At the GGA-PBEsol level, As_Ge in GeSi₇ (space group R3) (substituted fraction x = 1/4) shows a density of states within about 0.4 eV of the Fermi level of 0.187 states/eV per atom. According to LAK, Al₂NP (space group P3m1) has a calculated smallest direct gap of 0.233 eV. According to r²SCAN, YSc3B8 (space group P6/mmm) has a volume of 10.6 Å³/atom. According to MACE-MPA-0 (machine-learned potential), TaWMo₂P₄ (space group Amm2) has a bulk modulus of 240 GPa. At the GGA-PBEsol level, Sb₃O₇F (space group Cmmm) shows a density of states within about 0.4 eV of the Fermi level of 0.072 states/eV per atom. At the revPBE+D3(BJ) level, C_N (site 1 of 2) in B₄N₂AsP (space group P1) (25% C doping) shows a density of states within about 0.4 eV of the Fermi level of 0.071 states/eV per atom. According to HSE, a sheet of BiSbTe3 (space group R3m) (2 layers) (remark: doubtful) has an ionization energy of 5.12 eV. At the HSE level, In2PAs (space group P-4m2) shows a calculated widest gap near the Fermi level of 1.031 eV and a calculated gap between filled and empty levels of 1.031 eV. At the PBE0@PBE level, the (10-11) surface of ilmenite NaSbO3 (space group R-3) (4.5 Å film) shows a calculated band gap of 4.78 eV. In the lab, bulk NaSbO3 (ilmenite, R-3) shows a band gap of 3.6 eV. According to r²SCAN, the CdZnS₂(112̄0) surface (space group R3m) (d_slab = 9.9 Å) has an ionization energy of 6.21 eV. According to DFT-LDA, the zinc-blende InP(1 1 0) surface (space group F4̄3m) (d_slab = 4.2 Å) has a calculated band gap of 1.72 eV. When bulk InP (F-43m) is measured, the band gap is 1.35 eV (300 K). According to GGA-PBE, a neutral Ge vacancy (next to 2 Ge and 2 Pb) in PbGe3 (space group P-4m2) (32-atom cell) has a mean outward shift of the defect site's first shell of neighbours of -0.395 Å and a largest shift of a host atom of 0.620 Å. According to PBE+D3(BJ), a 2D sheet of Sb₄Se₅S (space group Pmn2₁) (number of layers: 2) has a cleavage energy of 0.51 J/m2. At the GGA-PBE level, LiTiO₂ (space group I4₁/amd) shows a lattice constant a of 4.068 Å and a lattice constant c of 8.500 Å. According to HSE06@PBE, the MgZnO₂(101̄0) surface (space group R3̄m) (d_slab = 3.5 Å) has a calculated band gap of 2.96 eV. When MgZnO2 (alloy, P63mc) is measured, the band gap is 4.5 eV (film). According to GGA-PBE, the IrNi₂Cu(1 1 0) surface (space group Pmmm) (d_slab = 8.5 Å) has a density of states within about 0.2 eV of the Fermi level of 1.459 states/eV per atom, a spin polarisation near the Fermi level of -27.63 % and a largest spin moment on one atom of 0.540 μB. At the PBE+D3(BJ) level, As substituting for Se in Se (space group P3121) (1 in 27) shows a lattice constant a of 4.035 Å, a lattice constant c of 5.109 Å, a mean distance from the doped site to its 2 nearest neighbours of 2.475 Å and a change in volume per atom of -2.115 %. At the r²SCAN+D3(BJ)-ATM level, C_N (site 1 of 2) in Sc₅N₄P (space group R3̄m) (substituted fraction x = 1/16) (remark: doubtful) shows a substitution energy of 2.87 eV. At the MACE-MPA-0 (machine-learned potential) level, Ru₂PSb (space group Pmn2₁) shows a shear modulus (Hill average) of 62.60 GPa and a Young's modulus (Hill average) of 166.1 GPa. At the r²SCAN level, neutral Li_Al (site 2 of 2) in Pd₃Li₃Al₂ (space group Pmm2) (32-atom supercell, elemental reference states) (remark: doubtful: it includes the strain energy of another functional's geometry) shows a defect formation energy of 0.46 eV. At the PBE+D3 level, the SnGe₅(112̄0) surface (space group P3m1) (hydrogen-terminated film, 4.2 Å thick) shows an electron affinity of 3.38 eV. At the TPSS level, Cu₅Au₄Zn₃ (space group P321) shows a density of states within about 0.4 eV of the Fermi level of 0.296 states/eV per atom. At the r²SCAN level, the (11-20) surface of Mg2PCl (space group P-6m2) (13.4 Å film) shows a surface energy of 0.34 J/m2. According to PBEsol+D3(BJ), a 2D sheet of hexagonal GaTe (space group P6₃/mmc) (number of layers: 3) has a calculated smallest direct gap of 1.018 eV. Experiment gives GaTe (P63/mmc) a smallest direct gap of 1.45 eV (film, optical transmission). At the GGA-PBE level, neutral V_Li in LiAlS₂ (space group P3m1) (periodic cell with 36 atoms) shows a mean outward shift of the defect site's first shell of neighbours of -0.178 Å and a largest shift of a host atom of 0.197 Å. At the GGA-PBEsol level, WSiC₂ (space group P6₃mc) shows a lattice constant a of 3.088 Å and a lattice constant c of 11.19 Å. According to r²SCAN+rVV10, W2NbMoGe2Si6 (space group Pm) (remark: doubtful: it includes the strain energy of another functional's geometry) has an energy of mixing from WMoGeSi3 and WNbGeSi3 in the Pm structure of 3.774 meV/atom. According to SevenNet-l3i5 (machine-learned potential), the hexagonal FeTe(112̄0) surface (space group P6₃/mmc) (d_slab = 4.0 Å) has a surface energy of 0.35 J/m2. At the GGA-PBE level, neutral Cᵢ in fcc Au (periodic cell with 27 atoms) (remark: doubtful: the k-mesh, or the interpolation on it, may be too coarse) shows a density of states within about 0.4 eV of the Fermi level of 0.314 states/eV per atom. At the HSE level, Nb_Sn (site 1 of 2) in Sn₃GeO₈ (space group Cmmm) (substituted fraction x = 1/6) (remark: doubtful: the moment doesn't fit the electron count, so bands are partly filled on this k-mesh) shows a calculated widest gap near the Fermi level of 2.720 eV, a calculated gap between filled and empty levels of 0.000 eV, a net spin moment of the cell of 0.750 μB and a largest spin moment on one atom of 0.603 μB. At the rev-vdW-DF2 level, InGaSSe (space group P63mc) shows a volume of 25.8 Å³/atom. According to GGA-PBEsol, the zinc-blende AlSb(1 1 0) surface (d_slab = 17.5 Å) has a calculated smallest direct gap of 1.165 eV. Measurements on bulk AlSb (F-43m) find a smallest direct gap of 2.22 eV (300 K, optical).